Simulation summary

| Compound | Space group | System | Theory | Remark | Enthalpy of formation [eV atom⁻¹] | measured |
|---|---|---|---|---|---|---|
| Te4Se5 | P1 | P1 order with 67% unlike pairs | PBE+D3 | doubtful: it includes the strain energy of another functional's geometry | 0.02 | - |
| Ge2BiSbTe5 | P1 | P1 order with 33% unlike pairs | rVV10 | doubtful: it includes the strain energy of another functional's geometry | -0.09 | - |
| In₃PSb₂ | P3m1, No. 156 | - | r2SCAN meta-GGA | doubtful: it includes the strain energy of another functional's geometry | -0.23 | - |
| Al₅GaN₆ | P4/mmm, No. 123 | - | DFT (PBEsol) | - | -1.21 | - |
| GeIn₂LaSi | I4mm, No. 107 | - | r2SCAN meta-GGA | doubtful: it includes the strain energy of another functional's geometry | -0.27 | - |
| IrAuGe2 | Pmn21 | - | DFT (PBEsol) | - | -0.13 | - |
| NbS₃TeW | P3m1, No. 156 | - | DFT-LDA | doubtful: it includes the strain energy of another functional's geometry | -0.87 | - |
| As₄Cd₂SbTa | Pmm2, No. 25 | - | MACE-MPA-0 (machine-learned potential) | - | 0.04 | - |
| ordered Sc₀.₅Al₀.₅N | P3m1, No. 156 | - | DFT-LDA | - | -1.83 | - |
| NiP₂Zr | P4/nmm, No. 129 | - | DFT (PBEsol) | - | -1.07 | - |
| ordered GeS₀.₂₅Te₀.₇₅ | Pm, No. 6 | - | WC | doubtful: it includes the strain energy of another functional's geometry | -0.13 | - |
| ferroelectric LN | R3c, No. 161 | R3c before relaxation | DFT (PBEsol) | doubtful: it includes the strain energy of another functional's geometry | -2.64 | formation enthalpy = -2.782 eV/atom (rhombohedral, powder, 298 K, oxide melt solution calorimetry with thermochemical cycle) |
| STeW | P6₃mc, No. 186 | - | DFT (PBE) | doubtful: it includes the strain energy of another functional's geometry | -0.33 | - |
| ordered CoGe₀.₅Si₀.₅ | P2₁, No. 4 | - | DFT (PBEsol) | doubtful: it includes the strain energy of another functional's geometry | -0.48 | - |
| O₅SbTa | P1, No. 1 | ordered, space group P1, 33% unlike pairs | r2SCAN meta-GGA | - | -2.23 | - |
| ordered Ge₀.₅Sn₀.₅S₀.₅Se₀.₅ | P4/mmm, No. 123 | - | MS2 | doubtful: it includes the strain energy of another functional's geometry | -0.22 | - |
| NiPdSi₄ | R3̄m, No. 166 | - | DFT (PBE) | - | -0.21 | - |
| CsCNO | Pnma | - | DFT (PBEsol) | - | -1.01 | - |
| CdSbTe₃ | C2/m, No. 12 | - | PBE+D3(BJ) | - | 0.01 | - |
| lead scandium niobate | P4/mmm, No. 123 | - | r2SCAN meta-GGA | - | -2.52 | - |
| SbSi | P6̄m2, No. 187 | - | DFT (PBEsol) | - | 0.55 | - |
| Ca2Si | P63/mmc | - | DFT (PBEsol) | - | -0.45 | Ca2Si (Pnma): formation enthalpy = -168 kJ/mol (powder, 298 K, Knudsen effusion mass spectrometry and microbalance) |
| CaIn2Se4 | Aem2 | - | DFT (PBEsol) | - | -0.85 | - |
| C₂PbSi | I4̄2d, No. 122 | - | PBE+D3(BJ) | - | 0.60 | - |